First-principles data

Sn2Pb2S2TeSe (Pm), +1.2% [100] uniaxial strain by r2SCAN+rVV10 => volume 28.7 Å³/atom
GaAsO4 (F-43m) by TM => volume 21.6 Å³/atom; vs experimental value: GaAsO4 (P3121): volume 13.61 Å³/atom (173 K, diffraction)